DFT results

ordered W$_{0.5}$Mo$_{0.5}$Ge$_{0.5}$Si$_{1.5}$ in P4mm, neutral Si on the Ge site, 24 atoms per supercell | DFT-LDA | D(E) averaged from about 0.4 eV below to about 0.4 eV above E$_{F}$ 0.146 states/eV per atom
AgAl$_{6}$ in C2/m, Pb-for-Al substitution (next to 2 Ag and 10 Al), dopant: Pb, 4.17% | DFT-LDA | D(E) averaged from about 0.4 eV below to about 0.4 eV above E$_{F}$ 0.373 states/eV per atom
rock-salt hafnium nitride in Fm-3m, B-for-N substitution, 1/16 substitution | DFT (PBE) | D(E) averaged from about 0.4 eV below to about 0.4 eV above E$_{F}$ 0.299 states/eV per atom
Hf3NbO8 in Pmm2 | DFT (PBE) (remark: doubtful) | D(E) averaged from about 0.4 eV below to about 0.4 eV above E$_{F}$ 0.309 states/eV per atom
ordered CuS$_{0.5}$Se$_{0.5}$ in P3m1, Sb-for-Se substitution (site 2 of 3), dopant: Sb, 16.7% | DFT-LDA | D(E) averaged from about 0.4 eV below to about 0.4 eV above E$_{F}$ 0.326 states/eV per atom
In$_{2}$Al$_{2}$N$_{3}$P in Pmm2, Ge-for-N substitution (site 1 of 3), dopant: Ge, 16.7% | DFT (PBEsol) | D(E) averaged from about 0.4 eV below to about 0.4 eV above E$_{F}$ 0.261 states/eV per atom
Ti$_{2}$Nb$_{2}$CN$_{3}$ in I4/mmm | DFT (PBE) | D(E) averaged from about 0.4 eV below to about 0.4 eV above E$_{F}$ 0.423 states/eV per atom
Mn3Si in Fm-3m | PW91 (remark: doubtful) | D(E) averaged from about 0.4 eV below to about 0.4 eV above E$_{F}$ 0.820 states/eV per atom | spin polarization near the Fermi level 71.04 % | largest local spin magnetic moment μ$_{spin}$ 2.206 μB [experiment: ordered moment 0.19 μB (single crystal, for Mn, single-crystal neutron diffraction)]
HfZr$_{2}$CN$_{2}$ in P3m1 | DFT (PBE) | D(E) averaged from about 0.4 eV below to about 0.4 eV above E$_{F}$ 0.280 states/eV per atom
ordered ThAs$_{0.25}$P$_{0.75}$ in Im-3m, Sn-for-As substitution, 1/4 substitution | r2SCAN+SOC | D(E) averaged from about 0.4 eV below to about 0.4 eV above E$_{F}$ 0.690 states/eV per atom
TaMo$_{3}$S$_{8}$ in P-6m2 | TPSS (remark: doubtful) | D(E) averaged from about 0.4 eV below to about 0.4 eV above E$_{F}$ 0.171 states/eV per atom
Ti$_{2}$HfCN$_{2}$ in P3m1 | vdW-DF2 | D(E) averaged from about 0.4 eV below to about 0.4 eV above E$_{F}$ 0.359 states/eV per atom
TaNbCN in P3m1 | DFT (PBEsol) | D(E) averaged from about 0.4 eV below to about 0.4 eV above E$_{F}$ 0.378 states/eV per atom
AgCuAl in Imm2, Cd-for-Al substitution, dopant: Cd, 11.1% | TPSS | D(E) averaged from about 0.4 eV below to about 0.4 eV above E$_{F}$ 0.233 states/eV per atom
MgHfB$_{4}$ in Pmmm, Cd-for-Mg substitution, 1/4 substitution | DFT (PBEsol) | D(E) averaged from about 0.4 eV below to about 0.4 eV above E$_{F}$ 0.202 states/eV per atom
γ-titanium aluminide | r2SCAN meta-GGA | D(E) averaged from about 0.4 eV below to about 0.4 eV above E$_{F}$ 0.794 states/eV per atom
TiNb$_{2}$MoN$_{4}$ in P-6m2 | DFT (PBE) | D(E) averaged from about 0.4 eV below to about 0.4 eV above E$_{F}$ 0.460 states/eV per atom | spin polarization near the Fermi level -3.16 % | largest local spin magnetic moment μ$_{spin}$ 0.125 μB
TaNbGa6 in C2/m, neutral Ga vacancy (next to 8 Ga, 3 Nb and 1 Ta), 24-atom cell | AM05 | D(E) averaged from about 0.4 eV below to about 0.4 eV above E$_{F}$ 0.319 states/eV per atom
TaMoCN in P3m1 | AM05 | D(E) averaged from about 0.4 eV below to about 0.4 eV above E$_{F}$ 0.316 states/eV per atom
hR3-calcium disilicide, neutral Si vacancy defect, -1.2% biaxial strain in the (0001) plane, 48-atom supercell | WC | D(E) averaged from about 0.4 eV below to about 0.4 eV above E$_{F}$ 0.291 states/eV per atom
AlB$_{2}$P$_{2}$As in Cm, Ge-for-P substitution (4-fold site), (10-10) biaxial strain ε$_{∥}$ = +3% (ordered-cell indexing), 1 of 8 sublattice sites | r2SCAN meta-GGA | D(E) averaged from about 0.4 eV below to about 0.4 eV above E$_{F}$ 0.152 states/eV per atom
LiCdC$_{12}$ in P6/mmm, In-for-Cd substitution, 1/4 substitution | vdW-DF-cx | D(E) averaged from about 0.4 eV below to about 0.4 eV above E$_{F}$ 0.172 states/eV per atom
HfTi3N4 in R-3m, Sn substituting for Ti (site 2 of 2), 1 in 12 | DFT (PBE) | D(E) averaged from about 0.4 eV below to about 0.4 eV above E$_{F}$ 0.426 states/eV per atom
Hf$_{3}$Nb$_{3}$Al$_{2}$C$_{4}$ in P-3m1, N-for-C substitution (next to 6 Nb), 1/12 substitution | WC | D(E) averaged from about 0.4 eV below to about 0.4 eV above E$_{F}$ 0.324 states/eV per atom
Si$_{2}$CGe in P3m1, P-for-Ge substitution, 1/9 substitution | DFT (PBEsol) | D(E) averaged from about 0.4 eV below to about 0.4 eV above E$_{F}$ 0.246 states/eV per atom
Fe$_{2}$CoPt$_{2}$Mn$_{3}$ in C2/m | r2SCAN meta-GGA | D(E) averaged from about 0.4 eV below to about 0.4 eV above E$_{F}$ 0.678 states/eV per atom | spin polarization near the Fermi level -50.28 % | largest local spin magnetic moment μ$_{spin}$ 3.703 μB
Co$_{2}$NiPtSi$_{8}$ in P2/m | DFT (PBEsol) | D(E) averaged from about 0.4 eV below to about 0.4 eV above E$_{F}$ 0.211 states/eV per atom
CSi$_{3}$ in Pm, In-for-Si substitution (site 9 of 9), 1/18 substitution | r2SCAN meta-GGA | D(E) averaged from about 0.4 eV below to about 0.4 eV above E$_{F}$ 0.092 states/eV per atom
TaSiC2 in P63mc, In substituting for Si, 1 in 8 | DFT (PBE) | D(E) averaged from about 0.4 eV below to about 0.4 eV above E$_{F}$ 0.317 states/eV per atom
B19 TiPt in Pmma, neutral Pt vacancy, 32-atom cell | r2SCAN meta-GGA | D(E) averaged from about 0.4 eV below to about 0.4 eV above E$_{F}$ 0.898 states/eV per atom
HfTaC2 in R-3m | DFT (PBE) | D(E) averaged from about 0.4 eV below to about 0.4 eV above E$_{F}$ 0.271 states/eV per atom
NbW$_{3}$S$_{3}$Se$_{5}$ in Pm | DFT-LDA | D(E) averaged from about 0.4 eV below to about 0.4 eV above E$_{F}$ 0.246 states/eV per atom